Simulation summary

We ran HSE06 on Sc5Si3 (P63/mcm) and found that its mean atomic volume is 19.5 Å³/atom.
We ran vdW-DF-cx on Y5Sn3 (P63/mcm) and found that its net magnetization is 0.00 Bohr magnetons per atom.
When orthorhombic ZnGeN2 (Pna21) is calculated with r2SCAN+rVV10, the cohesive energy is 4.23 eV per atom.
As measured, CoCl2 (R-3m) has a volume of 21.09 Å³/atom (diffraction). We ran r2SCANh on CdCl2-type CoCl$_{2}$ (R-3m) and found that its mean atomic volume is 21.9 Å³/atom.
As measured, MoSi2 (I4/mmm) has a formation enthalpy of -132 kJ/mol (298 K, Knudsen effusion). When tetragonal MoSi$_{2}$ is calculated with r2SCAN, the formation energy per atom is -0.47 eV per atom.
When Heusler InTiPd$_{2}$ is calculated with PBEsol, the formation energy per atom is -0.60 eV per atom.
When SnFeRh2 (I4/mmm) is measured, a = 4.15, c = 6.91 Å. When tetragonal Heusler SnFeRh$_{2}$ is calculated with BEEF-vdW, the a-axis length is 4.178 Å and the c-axis length is 7.100 Å.
When AgGaTe2 (I-42d) is measured, the volume is 29.51 Å³/atom (diffraction). We ran SCAN on AgGaTe2 (I-42d) and found that its mean atomic volume is 30.2 Å³/atom.
Measurements on Cr (Im-3m) find a cohesive energy of 395 kJ/mol (bcc). We ran r2SCAN+rVV10 on bcc Cr and found that its cohesive energy is 3.75 eV per atom.
In experiments on Hg3Tl2S4 (C2/c), the optical gap is 2.05 eV (at an unstated temperature). We ran HSE06 on Hg$_{3}$Tl$_{2}$S$_{4}$ (C2/c) and found that its theoretical E$_{gap}$ is 2.58 eV.
Measurements on AgIO3 (Pca21) find a formation enthalpy of -171 kJ/mol (at 298 K, from a thermochemical table). We ran r2SCAN+rVV10 on AgIO3 (Pca21) and found that its formation energy per atom is -0.37 eV per atom.
We ran optB86b-vdW on ZrAu2 (I4/mmm) and found that its mean atomic volume is 18.6 Å³/atom.
As measured, UN (Fm-3m) has an ordered moment of 0.75 μB (for U). When UN (Fm-3m) is calculated with HSE06+D3, the U spin moment is 1.71 μ_B.
We ran r2SCAN+rVV10 on K6Yb3P5S20 (C2/c) and found that its theoretical E$_{gap}$ is 0.17 eV.
Experiment gives YbNaS2 (R-3m) a band gap of 2.7 eV (optical absorption). We ran revTPSS on YbNaS$_{2}$ (R-3m) and found that its theoretical E$_{gap}$ is 0.00 eV.
Experiment gives Ca2Fe2O5 (Pnma) an ordered moment of 4.5 μB (for Fe, 4.2 K). We ran BEEF-vdW on Ca2Fe2O5 (Pnma) and found that its Fe spin moment is 3.58 μ_B.